Calculated properties

Formula  Space group  Theory  Volume per atom [Å3/atom]  experiment
Rh₃Se₈  R-3  DFT-r2SCAN  19.8  volume 19.54 Å³/atom (diffraction)
CaCrF₅  C2/c  r2SCAN+U  14.1  volume 14.11 Å³/atom (diffraction)